Simulation summary

compound  symmetry  case  functional  remark  result  observed
Pb<sub>2</sub>AlNbO<sub>6</sub>  P4/mmm  uniaxial [110] strain of +1%  PBE  -  unit-cell edge length a 4.002 angstrom; unit cell dimension c 7.872 angstrom; density ρ 8.301 g/cm³; mean nearest-neighbour (NN) spacing 2.109 angstrom; shortest Al–X distance (X in the first shell) 1.944 angstrom; distance from aluminum to the furthest atom in its first coordination sphere 2.001 angstrom  -
SrSnNb2O6  P4/mmm  -  vdW-DF-C09  -  mean density of states in a window of roughly ±0.2 eV centred on E<sub>F</sub> 0.340 states/eV per atom  -
TiMo<sub>3</sub>CN<sub>3</sub>  P3m1  strained +2.25% in shear between [1-100] and [0001]  LDA  -  calculated E<sub>gap</sub> 0.0 eV  -
platinum (Pt)  -  -  LDA  -  elastic constant C<sub>44</sub> 89.61 GPa; ν<sub>VRH</sub> 0.388; longitudinal wave velocity of the polycrystalline aggregate 4.256 km/s; v<sub>t</sub> (polycrystal) 1.822 km/s; Θ<sub>D</sub> (elastic) 250.1 K  C44 76.5 GPa (single crystal, 300 K), Poisson's ratio 0.377 (cast), longitudinal speed of sound 3.96 km/s (polycrystal, 293 K), transverse speed of sound 1.67 km/s (polycrystal, 293 K), Debye temperature 240 K (fcc)
Hf<sub>2</sub>ZrO<sub>6</sub>  I4/mmm  pressurized to 4 GPa  r2SCAN  -  unit-cell edge length a 3.556 angstrom; unit cell dimension c 15.09 angstrom; density ρ 9.474 g/cm³; mean nearest-neighbour (NN) spacing 2.174 angstrom; shortest O–X distance (X in the first shell) 2.172 angstrom; distance from oxygen to the furthest atom in its first coordination sphere 2.187 angstrom  -
HfPtSe<sub>4</sub>  P2/m  (100) biaxial strain, ε = -1.2%  PBE+D3(BJ)  -  volume per atom 22 Å³ per atom  -
TaWCo<sub>3</sub>Cu  R3m  (0001) biaxial strain, ε<sub>∥</sub> = +1%, ε<sub>⊥</sub> = 0  r2SCAN  -  mean density of states in a window of roughly ±0.2 eV centred on E<sub>F</sub> 1.255 states/eV per atom  -
RuCo<sub>2</sub>MnNi<sub>4</sub>  P-4m2  -  PBE  -  mean density of states in a window of roughly ±0.2 eV centred on E<sub>F</sub> 1.094 states/eV per atom; spin polarization P close to the Fermi level 3.48 %; maximum local spin moment 3.433 μ_B  -
1T-TiSSe  -  -  LDA  -  mean density of states in a window of roughly ±0.2 eV centred on E<sub>F</sub> 0.252 states/eV per atom; average Fermi velocity 3.560 10⁵ m/s  -
HfCrC  Pnma  -  PBEsol  -  ΔE<sub>f</sub> -0.3 eV/atom  -
NiFe  R-3m  -  PBEsol  -  magnetization M 1.5 μB per atom  NiFe (alloy, Fm-3m): saturation moment per atom 1.64 μB (magnetic induction)
TaNbO<sub>5</sub>  Pm  (010) biaxial strain, ε = +1%  HSE06@PBE  -  calculated E<sub>gap</sub> 3.8 eV  -
In<sub>3</sub>P<sub>2</sub>As  C222  -  PET-MAD-S 1.6 (machine-learned potential)  -  volume per atom 27 Å³ per atom  -
Pb<sub>3</sub>HfTi<sub>2</sub>O<sub>9</sub>  P-3m1  -  optB86b-vdW  doubtful: it includes the strain energy of another functional's geometry  ΔE<sub>f</sub> -2.6 eV/atom  -
SnGe5N8  F-43m  -0.8% uniaxial strain along [001]  GLLB-SC  -  calculated E<sub>gap</sub> 2.4 eV  -
TaTi2KO6  P4mm  at a pressure of 10 GPa  PBE  not the ground state  unit-cell edge length a 3.875 angstrom; unit cell dimension c 7.949 angstrom; density ρ 5.728 g/cm³; mean nearest-neighbour (NN) spacing 1.993 angstrom; shortest K–X distance (X in the first shell) 2.663 angstrom; distance from potassium to the furthest atom in its first coordination sphere 2.746 angstrom  -